TiIrSi2 in Pmc21, (010) facet, 4.6 Å thick layer | DFT (PBEsol) | electron work function: 4.83 eV
Mo3Fe3Al2C2 in P-4m2 | DFT (r2SCAN) (remark: doubtful: it includes the strain energy of another functional's geometry) | formation energy from the elements: 0.04 eV/atom
B1 InN, (110) facet, 16.5 Å thick layer | MACE-MPA-0 (machine-learned potential) | surface energy per unit area: 1.40 J m-2
Ru | DFT (PBEsol) | density of electronic states g(E) within roughly 0.2 eV on either side of the Fermi level: 0.762 states/eV per atom | mean Fermi velocity ⟨vF⟩: 7.006 10⁵ m/s
MgSnO3 in R32 | PBE+D3(BJ) | average volume per atom: 11.7 Å^3/atom
Sc2Ta2GaAs in F222, (110) facet, 11.4 Å thick layer | DFT (r2SCAN) | surface energy per unit area: 1.91 J m-2
orthorhombic AgInS2, (010) facet, 8.2 Å thick layer | DFT (r2SCAN) | E_vac − E_VBM: 6.10 eV
PdNiGeSi in Pmn21, (010) facet, 11.1 Å thick layer | PET-OMat-S (machine-learned potential) | surface energy per unit area: 1.18 J m-2
CSi5 in P3m1 | DFT (PBEsol) | length of lattice vector a: 3.574 Å | c-axis length: 9.012 Å
CoNi2Si6 in Immm | DFT-LDA (remark: doubtful: it includes the strain energy of another functional's geometry) | formation energy from the elements: -0.46 eV/atom
Pb3SSeTe in P3m1, (11-20) facet, 4.4 Å thick layer | DFT (PBEsol) (remark: doubtful: it includes the strain energy of another functional's geometry) | surface energy per unit area: 0.25 J m-2
CaZrO3 in P3m1 | DFT-LDA | formation energy from the elements: -3.62 eV/atom; vs measured: CaZrO3 (Pnma): formation enthalpy = -1767 kJ/mol (298 K, Kubaschewski's thermochemical tables)
GeSiO4 in P21, neutral Li at an interstitial site, supercell size: 24 atoms, reference: pure elements | DFT (PBEsol) | formation energy E_f: -0.52 eV
In3GaN4 in Cm, (010) surface, 8.6 Å film | DFT (PBEsol) | E_vac − E_CBM: 4.90 eV
beta-PdCu, (110) facet, 10.5 Å thick layer | DFT-LDA | calculated Eg: 0.00 eV; vs measured: bulk PdCu (Pm-3m): band gap = 0 eV (metallic, no gap)
Nb2HfO6 in P42/mnm, (001) surface, 4.5 Å film | DFT (PBEsol) | surface energy per unit area: 1.48 J m-2
Ge2SSe in Pmc21, sheet, 3 layers | HSE06@PBE | calculated Eg: 1.49 eV; vs measured: bulk Ge2SSe (alloy, Pnma): band gap = 1.28 eV (optical absorption)
MnRuP2 in Pmc21, (010) facet, 6.1 Å thick layer | DFT (PBE) | density of electronic states g(E) within roughly 0.2 eV on either side of the Fermi level: 0.817 states/eV per atom | spin polarization around the Fermi energy: -11.06 % | largest single-site spin moment (m_max): 1.281 Bohr magnetons
SnGeO4 in Cmmm, (100) surface, 12.9 Å film | SCAN | E_vac − E_CBM: 7.25 eV
GeSiCSn in P3m1, neutral Sn antisite on the Ge site, supercell size: 36 atoms, reference: pure elements | PET-OMAD-S (machine-learned potential) | formation energy E_f: 0.90 eV
Ni in Fm-3m, (111) surface, 8.0 Å film | DFT (PBEsol) | density of electronic states g(E) within roughly 0.2 eV on either side of the Fermi level: 1.763 states/eV per atom | spin polarization around the Fermi energy: -80.94 % | largest single-site spin moment (m_max): 0.662 Bohr magnetons
MgSiO3 perovskite, neutral O monovacancy (3-fold site), supercell size: 40 atoms, reference: pure elements | DFT (PBEsol) | formation energy E_f: 6.53 eV
TiSiC2 in P63mc, (11-20) facet, 6.4 Å thick layer | optB88-vdW | E_vac − E_VBM: 4.42 eV
ZnGeN2 in P3m1, (11-20) facet, 7.9 Å thick layer | DFT (PBE) | E_vac − E_VBM: 5.19 eV